Calculated properties

## KBCl4 (P63)
PBE results
magnetic moment: 0.00 μB/atom

## silver sulfide (Ag2S) (P4212)
r2SCAN+D4 results
magnetic moment: 0.00 μB/atom

## Sr2GeSe4 (Ama2)
PBE results
magnetic moment: 0.00 μB/atom

## FeNi2Pt (P4/mmm)
r2SCAN results
largest atomic moment: 3.36 μB
magnetisation: 1.26 T
size of the spin polarisation at Fermi level: 55 %
lead of parallel spins over the best other order: 88 meV per magnetic atom

## RbVO3 (P4mm)
r2SCAN results
density: 4.20 g/cm³
cohesive energy: 5.20 eV/atom

## palladium(II) fluoride (PdF2) (Fd-3m)
PBE results
density: 4.22 g/cm³
energy above competing phases: 108 meV/atom
cohesive energy: 3.02 eV/atom
experimental value: PdF2 (phase not stated): density = 5.76 g/cm³, cohesive energy = 3.46 eV per atom (heats of formation)

## Ag2Cu2O3 (I41/amd)
r2SCAN results
shear modulus: 19 GPa
Young's modulus: 53 GPa

## Eu3Mg (Immm)
the Hubbard-I limit (on PBEsol, with multiplets scaled to measurement) results
f ion's valence in the Hubbard-I limit: 2

## Cs2Au2Se3 (C2/c)
PBE results
density: 5.68 g/cm³
energy above competing phases: 1 meV/atom
cohesive energy: 2.89 eV/atom

## Mg2Rh (I4/mmm)
PBE results
density: 4.84 g/cm³
energy above competing phases: -23 meV/atom
cohesive energy: 3.31 eV/atom
states at Fermi level: 0.33 per eV per atom

## LiLu2TaO6 (R3)
r2SCANh results
calculated least direct gap: 6.06 eV
density: 8.43 g/cm³

## BaHgS2 (Pmc21)
PBE results
volume: 28.9 Å³/atom
experimental value: volume = 27.86 Å³/atom (296 K, diffraction)

## BaMn5O6 (P31m)
r2SCAN+U results
formation energy: -2.09 eV/atom

## Li3TlO2 (R-3m)
r2SCANh results
calculated band gap: 2.44 eV

## anticotunnite magnesium silicide
LAK results
calculated band gap: 0.00 eV
experimental value: Mg2Si (antifluorite, Fm-3m): band gap = 0.77 eV (0 K)

## CsTlI4 (Cmcm)
PBE results
magnetic moment: 0.00 μB/atom

## LiLuSi2O6 (C2/c)
r2SCAN results
volume: 11.7 Å³/atom

## high-temperature clinoenstatite (magnesium metasilicate)
DD-r2SCANH results
calculated band gap: 8.89 eV
experimental value: MgSiO3 (enstatite, Pbca): band gap = 8.8 eV (300 K, normal-incidence specular reflectance)

## K3AgCr2O8 (P-3m1)
r2SCAN+rVV10 results
bulk modulus: 43 GPa

## Th3Pt3As4 (P3m1)
HSE06 results
calculated band gap: 0.00 eV

## scandium fluoride (ScF3) (Pm-3m)
PBE0 results
formation energy: -4.20 eV/atom
experimental value: formation enthalpy = -1611.7 kJ/mol (298.15 K)

## Na2MnGeS4 (I-4)
r2SCAN results
largest atomic moment: 4.17 μB
magnetisation: 0.00 T
lead of parallel spins over the best other order: -11 meV per magnetic atom

## LiLuO2 (Pnma)
HSE06 results
magnetic moment: 0.00 μB/atom

## Ba3Y2Sc2O9 (R-3)
PBE results
magnetic moment: 0.00 μB/atom